Within DFT-r2SCAN, Ni₅AuZn₆ (#47) (+1% uniaxial strain parallel to [100]) is found to have an electronic density of states near the Fermi level (within about 0.4 eV) of 0.320 states/eV per atom.

Within DFT-PBE, Ga₄PAsSb₂ (#6) (+2.4% uniaxial strain parallel to [100]) is found to have a cell length a of 6.036 Å, a unit cell dimension b of 4.159 Å, a length of lattice vector c of 8.344 Å, a mass per unit volume of 4.981 g/cm³, a mean distance to the closest neighbouring atom of 2.498 Å and a min. P–1NN distance of 2.402 Å.

Cu2O (Pn-3m) (-0.75% uniaxial strain along [001]) was studied in MACE-MPA-0+D3(BJ) (machine-learned potential), where its average volume per atom equals 13 Å³ per atom. Experiment gives unstrained Cu2O (Pn-3m) a volume of 12.97 Å³/atom (diffraction).

Ge₂ScInS₅ (#156) was studied in r2SCAN+rVV10, where its mass per unit volume equals 3.909 g/cm³, its mean distance to the closest neighbouring atom equals 2.526 Å, its cell length a equals 3.715 Å, its length of lattice vector c equals 33.07 Å and its average Sc-site bond length (6 nearest neighbors) equals 2.607 Å.

Within HSE06@PBE, wurtzite BAs (P63mc) is found to have a theoretical band gap of 1.8 eV. Measurements on BAs (cubic (zinc blende), F-43m) find a band gap of 1.82 eV (single crystal, 300 K, UV-visible absorption).

hafnium disulfide (#227) ((111) biaxial strain, ε = -1%) was studied in DFT-PBE, where its cell length a equals 10.32 Å, its mass per unit volume equals 5.860 g/cm³, its mean distance to the closest neighbouring atom equals 2.548 Å, its min. S–1NN distance equals 2.544 Å, its longest S–neighbour distance in the first coordination sphere equals 2.553 Å and its (111) out-of-plane strain equals 0.396 %. Experiment gives unstrained HfS2 (P-3m1) a density of 6.03 g/cm³.

Within HSE06@PBE, MgZnO₂ (#8) (+4.5% uniaxial strain parallel to [010]) is found to have a theoretical lowest direct band-gap energy E_dir of 3.424 eV. In the lab, MgZnO2 (alloy, P63mc) shows a band gap of 4.5 eV (film).

L10 PdMn (#123) was studied in DFT-r2SCAN (remark: not the ground state), where its net magnetization equals 2.3 μ_B/atom.

SbB₇N₈ (#8) was studied in GFN1-xTB (tight binding), where its average volume per atom equals 11 Å³ per atom.

Within DFT-PBE, ScAlN₂ (#123) ((110) biaxial strain, ε = +1%) is found to have an E(ε) − E(0) of 2.507 meV atom⁻¹ and an average in-plane stress (tensile positive) of 3.998 GPa.

AlCu₂InO₄ (#164) was studied in DFT-HSE06, where its theoretical band gap equals 2.1 eV.

LuAuSn (#186) was studied in MACE-MPA-0 (machine-learned potential), where its average volume per atom equals 23 Å³ per atom. Experiment gives LuAuSn (F-43m) a volume of 23.58 Å³/atom (diffraction).

HfTi₂TaO₈ (#47) was studied in DFT-PBE, where its average volume per atom equals 12 Å³ per atom.

Within MACE-MPA-0+D3(BJ) (machine-learned potential), BaCaTi₂O₆ (#121) is found to have a formation energy of -3.3 eV/atom.

Ba₂ZnMoO₆ (#225) ((001) biaxial strain, ε = -1.5%) was studied in DFT-PBEsol (remark: doubtful), where its hole effective mass (harmonic mean over directions) equals 0.750 m_0.

Within SevenNet-0 (machine-learned potential), LuTaSe4 (P-4m2) is found to have an elastic stiffness constant C44 of 8.46 GPa.

Within DFT-PBEsol, Lu2CdSe4 (Fd-3m) is found to have an average volume per atom of 27 Å³ per atom.

6H-SiC (P63mc) (+1.5% biaxial strain in the (0001) plane) was studied in SevenNet-l3i5 (machine-learned potential), where its E(ε) − E(0) equals 7.154 meV atom⁻¹ and its average in-plane stress (tensile positive) equals 7.145 GPa.

Within DFT (LDA), Ge₅Si₉ (#160) (-0.75% uniaxial strain parallel to [0001]) is found to have a theoretical band gap of 0.4 eV.

Within MACE-MPA-0 (machine-learned potential), AlPbO₂ (#194) (remark: without LO-TO splitting) is found to have a highest-frequency Γ mode without LO–TO splitting of 975 1/cm.

Within DFT-PBEsol, Ti₂ZrMoC₄ (#12) ((001) biaxial strain, ε = -1%) is found to have an electronic density of states near the Fermi level (within about 0.2 eV) of 0.343 states/eV per atom.

In₂GaSe₂S₂ (#156) was studied in PBE+D3(BJ), where its average volume per atom equals 25 Å³ per atom.

Pd₂Ge (#194) was studied in DFT-PBE, where its average volume per atom equals 15 Å³ per atom.

ZrTiSi₄ (#12) was studied in LAK, where its theoretical band gap equals 0.0 eV.